First-principles data

PET-OMat-S (machine-learned potential) run on Zn3SeTe2 (space group Imm2) finished: Voigt–Reuss–Hill shear modulus = 22.19 GPa, polycrystalline Young's modulus (Hill) = 57.44 GPa, Poisson's ratio (Hill) = 0.294, polycrystalline longitudinal elastic wave velocity vl = 3.777 km s⁻¹, aggregate shear-wave velocity VS = 2.039 km s⁻¹, elastic Debye temperature θD = 224.5 K
PET-OMat-S (machine-learned potential) run on Co3PtGeSi3 (space group R3) finished: Voigt–Reuss–Hill shear modulus = 67.64 GPa, polycrystalline Young's modulus (Hill) = 181.6 GPa, elastic tensor component C11 = 284.1 GPa, elastic tensor component C12 = 147.4 GPa, elastic tensor component C13 = 137.8 GPa, elastic tensor component C33 = 314.6 GPa
MACE-MPA-0 (machine-learned potential) run on Ga1 N6 Sc5 (space group C2/m, no. 12) finished: Voigt–Reuss–Hill shear modulus = 135.1 GPa, polycrystalline Young's modulus (Hill) = 329.9 GPa
SevenNet-l3i5 (machine-learned potential) run on Cu2ZnSiO4 (space group P-3m1) finished: Voigt–Reuss–Hill shear modulus = 34.92 GPa, polycrystalline Young's modulus (Hill) = 97.28 GPa, elastic tensor component C11 = 189.5 GPa, elastic tensor component C12 = 105.5 GPa, elastic tensor component C13 = 117.6 GPa, elastic tensor component C33 = 368.4 GPa
DFT-PBE run on zinc-blende MgS finished: Voigt–Reuss–Hill shear modulus = 19.50 GPa, polycrystalline Young's modulus (Hill) = 52.26 GPa, elastic tensor component C44 = 29.84 GPa, aggregate shear-wave velocity VS = 3.137 km s⁻¹, elastic Debye temperature θD = 365.5 K
PET-OMat-S (machine-learned potential) run on Co2 Ge3 Ni2 Si1 (space group Pm, no. 6) finished: Voigt–Reuss–Hill shear modulus = 57.14 GPa, polycrystalline Young's modulus (Hill) = 151.9 GPa, Poisson's ratio (Hill) = 0.329, polycrystalline longitudinal elastic wave velocity vl = 5.429 km s⁻¹, aggregate shear-wave velocity VS = 2.739 km s⁻¹, elastic Debye temperature θD = 387.7 K
EAM (force field) run on Cu1 Ti1 (space group P6̄m2, no. 187) (remark: doubtful: it relaxed to a cell whose proportions differ from the given one's by over 8%) finished: Voigt–Reuss–Hill shear modulus = 33.44 GPa, polycrystalline Young's modulus (Hill) = 89.95 GPa, elastic tensor component C11 = 137.1 GPa, elastic tensor component C12 = 93.71 GPa, elastic tensor component C13 = 55.81 GPa, elastic tensor component C33 = 184.6 GPa; vs measured: Cu1 Ti1 (amorphous): Young's modulus = 96.7 GPa (293 K)
DFT-PBE run on rutile NiF2 (space group P42/mnm) finished: Voigt–Reuss–Hill shear modulus = 40.67 GPa, polycrystalline Young's modulus (Hill) = 108.7 GPa, max. atomic spin moment ms = 1.631 μB, Poisson's ratio (Hill) = 0.336, polycrystalline longitudinal elastic wave velocity vl = 5.940 km s⁻¹, aggregate shear-wave velocity VS = 2.951 km s⁻¹; vs measured: shear modulus = 45.9 GPa (rutile, 300 K, Hill average from single-crystal elastic constants, ultrasonic pulse), ordered moment = 2 μB (rutile, for Ni), Poisson's ratio = 0.331 (rutile, 300 K, Hill average from single-crystal elastic constants, ultrasonic pulse), longitudinal speed of sound = 6.147 km/s (rutile, 300 K, isotropic Hill average from single-crystal elastic constants, ultrasonic pulse), transverse speed of sound = 3.088 km/s (rutile, 300 K, isotropic Hill average from single-crystal elastic constants, ultrasonic pulse)
DFT-PBE run on beta-CuBr (space group P63mc) finished: Voigt–Reuss–Hill shear modulus = 11.75 GPa, polycrystalline Young's modulus (Hill) = 32.28 GPa, elastic tensor component C11 = 58.15 GPa, elastic tensor component C12 = 36.00 GPa, elastic tensor component C13 = 31.43 GPa
PBEsol+D3(BJ) run on wurtzite CdTe, input structure: wurtzite (B4) finished: Voigt–Reuss–Hill shear modulus = 11.61 GPa, polycrystalline Young's modulus (Hill) = 32.15 GPa, elastic tensor component C11 = 62.60 GPa, elastic tensor component C12 = 41.96 GPa, elastic tensor component C13 = 33.92 GPa; vs measured: CdTe (F-43m): shear modulus = 14.2 GPa; CdTe (zincblende, F-43m): Young's modulus = 37 GPa
PET-OMat-S (machine-learned potential) run on Ge2 Si4 W3 (space group Cm, no. 8) finished: Voigt–Reuss–Hill shear modulus = 144.6 GPa, polycrystalline Young's modulus (Hill) = 348.8 GPa, Poisson's ratio (Hill) = 0.206, polycrystalline longitudinal elastic wave velocity vl = 6.104 km s⁻¹, aggregate shear-wave velocity VS = 3.712 km s⁻¹, elastic Debye temperature θD = 503.8 K
GFN1-xTB (tight binding) run on Ge (space group I4/mmm, no. 139) finished: Voigt–Reuss–Hill shear modulus = 27.23 GPa, polycrystalline Young's modulus (Hill) = 71.81 GPa, elastic tensor component C11 = 95.83 GPa, elastic tensor component C12 = 50.46 GPa, elastic tensor component C13 = 46.50 GPa, elastic tensor component C33 = 117.6 GPa; vs measured: Ge (Fd-3m): shear modulus = 54.5 GPa (isotropic aggregate from single-crystal elastic data), Young's modulus = 131.6 GPa (isotropic aggregate from single-crystal data)
DFT-PBEsol run on Si9 Sn1 (space group I4̄m2, no. 119) finished: Voigt–Reuss–Hill shear modulus = 55.06 GPa, polycrystalline Young's modulus (Hill) = 136.2 GPa, elastic tensor component C11 = 168.8 GPa, elastic tensor component C12 = 32.42 GPa, elastic tensor component C13 = 58.25 GPa
DFT-PBE run on Ga4Sb3Bi (space group P-4m2) finished: Voigt–Reuss–Hill shear modulus = 23.07 GPa, polycrystalline Young's modulus (Hill) = 58.03 GPa, elastic tensor component C11 = 74.92 GPa, elastic tensor component C12 = 20.60 GPa, elastic tensor component C13 = 27.62 GPa, elastic tensor component C33 = 58.56 GPa
PET-OMAD-S (machine-learned potential) run on Hf1 N3 Zr2 (space group Cm, no. 8) finished: Voigt–Reuss–Hill shear modulus = 145.8 GPa, polycrystalline Young's modulus (Hill) = 361.3 GPa, Poisson's ratio (Hill) = 0.239, polycrystalline longitudinal elastic wave velocity vl = 6.649 km s⁻¹, aggregate shear-wave velocity VS = 3.895 km s⁻¹, elastic Debye temperature θD = 568.0 K
SevenNet-0+D3(BJ) (machine-learned potential) run on Mg4 N8 Si1 Sn1 Zr2 (space group P1, no. 1) finished: Voigt–Reuss–Hill shear modulus = 52.34 GPa, polycrystalline Young's modulus (Hill) = 138.9 GPa, Poisson's ratio (Hill) = 0.327, polycrystalline longitudinal elastic wave velocity vl = 6.934 km s⁻¹, aggregate shear-wave velocity VS = 3.514 km s⁻¹, elastic Debye temperature θD = 496.4 K
DFT (LDA) run on Sn2Si3Ge5 (space group Imm2) finished: Voigt–Reuss–Hill shear modulus = 51.01 GPa, polycrystalline Young's modulus (Hill) = 123.9 GPa, Poisson's ratio (Hill) = 0.214, empirical-model Hv = 7.702 GPa, polycrystalline longitudinal elastic wave velocity vl = 5.322 km s⁻¹
SevenNet-l3i5 (machine-learned potential) run on Co1 Hf1 Si1 (space group F4̄3m, no. 216) finished: Voigt–Reuss–Hill shear modulus = 52.79 GPa, polycrystalline Young's modulus (Hill) = 139.7 GPa, elastic tensor component C11 = 208.7 GPa, elastic tensor component C12 = 93.29 GPa, elastic tensor component C44 = 49.75 GPa
PET-MAD-S 1.6 (machine-learned potential) run on As2 In8 P3 Sb3 (space group P3m1, no. 156) finished: Voigt–Reuss–Hill shear modulus = 24.49 GPa, polycrystalline Young's modulus (Hill) = 63.70 GPa, elastic tensor component C11 = 86.31 GPa, elastic tensor component C12 = 38.10 GPa, elastic tensor component C13 = 31.31 GPa, elastic tensor component C33 = 106.1 GPa
PET-MAD-S 1.6 (machine-learned potential) run on SnCSi6 (space group R3m) finished: Voigt–Reuss–Hill shear modulus = 56.22 GPa, polycrystalline Young's modulus (Hill) = 141.1 GPa, elastic tensor component C11 = 176.9 GPa, elastic tensor component C12 = 58.65 GPa, elastic tensor component C13 = 50.94 GPa, elastic tensor component C33 = 187.1 GPa
PET-OMat-S (machine-learned potential) run on Ag2 Ni1 Ru1 (space group P4/mmm, no. 123) finished: Voigt–Reuss–Hill shear modulus = 39.86 GPa, polycrystalline Young's modulus (Hill) = 108.7 GPa, elastic tensor component C11 = 211.7 GPa, elastic tensor component C12 = 85.19 GPa, elastic tensor component C13 = 108.1 GPa, elastic tensor component C33 = 168.0 GPa
EAM (force field) run on Al1 Pt1 W6 (space group Pm3̄, no. 200) finished: Voigt–Reuss–Hill shear modulus = 126.1 GPa, polycrystalline Young's modulus (Hill) = 329.2 GPa, elastic tensor component C11 = 510.4 GPa, elastic tensor component C12 = 167.8 GPa, elastic tensor component C44 = 102.5 GPa, Poisson's ratio (Hill) = 0.305
PET-MAD-S 1.6 (machine-learned potential) run on Al1 V1 Zn2 (space group P4/mmm, no. 123) finished: Voigt–Reuss–Hill shear modulus = 76.21 GPa, polycrystalline Young's modulus (Hill) = 188.6 GPa, elastic tensor component C11 = 190.9 GPa, elastic tensor component C12 = 89.58 GPa, elastic tensor component C13 = 77.50 GPa, elastic tensor component C33 = 204.8 GPa
optB88-vdW run on 1T-HfS₂ finished: Voigt–Reuss–Hill shear modulus = 27.25 GPa, polycrystalline Young's modulus (Hill) = 66.90 GPa, elastic tensor component C11 = 147.6 GPa, elastic tensor component C12 = 28.42 GPa, elastic tensor component C13 = 10.74 GPa
PET-OMat-S (machine-learned potential) run on Ge1 I3 Na1 (space group P2₁/m, no. 11) finished: Voigt–Reuss–Hill shear modulus = 2.22 GPa, polycrystalline Young's modulus (Hill) = 5.61 GPa, Poisson's ratio (Hill) = 0.265, polycrystalline longitudinal elastic wave velocity vl = 1.354 km s⁻¹, aggregate shear-wave velocity VS = 0.766 km s⁻¹, elastic Debye temperature θD = 73.05 K
SevenNet-l3i5 (machine-learned potential) run on In2 O5 Sn1 (space group Pnma, no. 62) finished: Voigt–Reuss–Hill shear modulus = 40.53 GPa, polycrystalline Young's modulus (Hill) = 106.2 GPa
MACE-MPA-0 (machine-learned potential) run on Mo1 Ru6 Ti1 (space group P6̄m2, no. 187) finished: Voigt–Reuss–Hill shear modulus = 110.5 GPa, polycrystalline Young's modulus (Hill) = 291.4 GPa, elastic tensor component C11 = 416.2 GPa, elastic tensor component C12 = 185.7 GPa, elastic tensor component C13 = 184.9 GPa, elastic tensor component C33 = 462.7 GPa
PET-OMAD-S (machine-learned potential) run on C1 Si13 (space group R3, no. 146) finished: Voigt–Reuss–Hill shear modulus = 59.85 GPa, polycrystalline Young's modulus (Hill) = 149.3 GPa, elastic tensor component C11 = 185.8 GPa, elastic tensor component C12 = 57.84 GPa, elastic tensor component C13 = 49.97 GPa, elastic tensor component C33 = 198.4 GPa
SevenNet-0+D3(BJ) (machine-learned potential) run on Ge1 Hf1 Mg2 O6 (space group R3, no. 146) finished: Voigt–Reuss–Hill shear modulus = 76.47 GPa, polycrystalline Young's modulus (Hill) = 196.6 GPa, elastic tensor component C11 = 291.5 GPa, elastic tensor component C12 = 131.3 GPa, elastic tensor component C13 = 85.44 GPa, elastic tensor component C33 = 216.9 GPa
PET-OMAD-S (machine-learned potential) run on cubic SrTiO₃ finished: Voigt–Reuss–Hill shear modulus = 112.2 GPa, polycrystalline Young's modulus (Hill) = 277.1 GPa, elastic tensor component C11 = 328.2 GPa, elastic tensor component C12 = 96.87 GPa, elastic tensor component C44 = 110.0 GPa, Poisson's ratio (Hill) = 0.234; vs measured: shear modulus = 116.78 GPa (perovskite, 298 K, Hill average of single-crystal elastic constants, ultrasonic pulse), Young's modulus = 285 GPa, C11 = 318.1 GPa (single crystal, 293 K, ultrasonic), C12 = 102.5 GPa (single crystal, 293 K, ultrasonic), C44 = 125 GPa (cubic perovskite, resonant ultrasound spectroscopy), Poisson's ratio = 0.226 (perovskite, 298 K, Hill average of single-crystal elastic constants, ultrasonic pulse)
DFT (LDA) run on 1T-ZrSe₂ (space group P3̄m1, no. 164) finished: Voigt–Reuss–Hill shear modulus = 27.24 GPa, polycrystalline Young's modulus (Hill) = 66.47 GPa, elastic tensor component C11 = 119.2 GPa, elastic tensor component C12 = 23.30 GPa, elastic tensor component C13 = 11.00 GPa, elastic tensor component C33 = 55.28 GPa
SevenNet-l3i5 (machine-learned potential) run on Ba2 O6 Sn1 Zr1 (space group P4/mmm, no. 123), same cell size and shape as Sr₂ZrSnO₆ finished: Voigt–Reuss–Hill shear modulus = 99.79 GPa, polycrystalline Young's modulus (Hill) = 252.4 GPa, elastic tensor component C11 = 312.4 GPa, elastic tensor component C12 = 133.1 GPa, elastic tensor component C13 = 98.21 GPa, elastic tensor component C33 = 326.4 GPa